Calculated properties

LiVS2 (P63/mmc) | DFT-r2SCAN | mass per unit volume 3.40 g/cm^3 | energy relative to competing phases 33 meV atom⁻¹ | cohesion energy 4.37 eV/atom
alpha-GeSe (Pnma) | r2SCAN+rVV10 | compression modulus 37 GPa [experimental value: bulk modulus 37.9 GPa]